Q: What does r2SCAN meta-GGA give for CaB$_{6}$ (space group Pm$\bar{3}$m)?
A: The V/N is 10.1 Å^3/atom.
Measurements on it find a volume of 10.21 Å³/atom (diffraction).